DFT results

Formula	Symmetry	Case	Theory	Remark	Result	measured
ZnS2O6F2	P-3	-	HSE06 hybrid DFT	-	computed least direct gap 8.06 eV	-
orthorhombic Ca2RuO4	Pbca	(0 0 1) face	RPBE	-	adsorption energy of H by RPBE -0.27 eV; adsorption energy of CH3 by RPBE 1.13 eV; adsorption energy of H less that of CH3 by RPBE -1.40 eV	-
Li2MgSnS4	I-4	-	HSE06 hybrid DFT	-	computed band gap 3.7 eV	-
TmCuMo2O8	P2/c	-	HSE06 hybrid DFT	4f moments left out	net magnetic moment 0.0 μB per atom	-
α-Sb2Te3	-	-	r2SCAN meta-GGA	-	shear modulus 15 GPa; Young's modulus 36 GPa	shear modulus = 18 GPa (polycrystal, 300 K, resonant ultrasound), Young's modulus = 45 GPa (polycrystal, 300 K, resonant ultrasound)
Pd2ZrIn	Fm-3m	(211) surface	r2SCAN meta-GGA	-	work function 3.9 eV	-
rhombohedral K4MgBr6	R-3c	(02-21) face	r2SCAN+rVV10	-	surface energy 0.3 J/m²	-
cubic SrAuGa	P213	(1 1 0) face	r2SCAN+rVV10	-	surface energy 1.0 J/m²	-
orthorhombic CaPtZn	Pnma	-	r2SCAN meta-GGA	-	shear modulus 31 GPa; Young's modulus 83 GPa	-
orthorhombic K2AuSb	Cmcm	-	r2SCAN meta-GGA	-	density 4.85 g/cm³; energy above competing phases -43 meV/atom; cohesive energy 2.53 eV/atom	-
Ni2SbTe	P-6m2	-	DFT-LDA	-	formation energy -0.3 eV per atom	-
cubic In3SeS3	I-43m	-	r2SCAN meta-GGA	-	formation energy -0.7 eV per atom	-